Simulation summary

| Formula | Symmetry | Case | Theory | Result | lab value |
|---|---|---|---|---|---|
| SrBi2O4 | C2/m | - | r2SCAN+rVV10 | calculated monolayer E_g,dir − E_g 0.13 eV; single-layer E_vac − E_VBM (E_vac − E_F for a metal) 4.89 eV; vacuum level difference across the freestanding monolayer 0.00 eV; calculated band gap increase from bulk to freestanding monolayer 0.53 eV; 2D magnetization M_2D of a freestanding layer 0 μB per nm² | - |
| Sc2NbNi9 | P63/mmc | - | r2SCAN | formation energy per atom -0.36 eV/atom | - |
| Ti4N | P2/m | - | r2SCAN | average volume per atom 14.5 Å^3/atom | - |
| DyNiGe2 | Cmcm | (131) surface, no spin | r2SCAN | surface energy 1.09 J m⁻² | - |
| Ag2AlBS4 | I-4 | - | r2SCAN | formation energy per atom -0.61 eV/atom | - |
| tetrapotassium diphosphate (K4P2O7) | P63/mmc | - | HSE06 | average volume per atom 17.6 Å^3/atom | - |
| ordered In0.25Ga0.75Sb | P-43m | - | r2SCAN+rVV10 | formation energy per atom -0.19 eV/atom | - |
| Ag16Ga7B8AsS32 | I-4 | (100) surface | r2SCAN | surface energy 0.86 J m⁻² | - |
| tin(II) sulfate (SnSO4) | Pnma | - | r2SCAN+rVV10 | average volume per atom 13.8 Å^3/atom | volume = 13.87 Å³/atom (diffraction) |
| TaPd5Au2 | I4/mmm | - | r2SCAN | calculated E_gap 0.00 eV | - |
| Zr3Co | P-3m1 | (01-12) surface | r2SCAN | surface energy 1.49 J m⁻² | - |
| Nb2SeF14 | P21/c | - | HSE06 | calculated E_g (direct) 6.97 eV | - |
| LaCu2Ga3(10-10) | P6/mmm | - | r2SCAN | surface energy 0.99 J m⁻² | - |
| SmBiO4 | C2/c | - | r2SCAN | electronic dielectric constant 5.30; frequency of the softest optical mode at the Brillouin-zone center 95 cm-1; highest optical phonon frequency for q → 0 including the nonanalytic term 645 cm-1 | - |
| BiZrO4 | P-1 | - | DD-r2SCANH with spin-orbit coupling | calculated E_gap 2.66 eV | - |
| Mn5Ga2Si(201) | Cmcm | - | r2SCAN | surface energy 1.63 J m⁻² | - |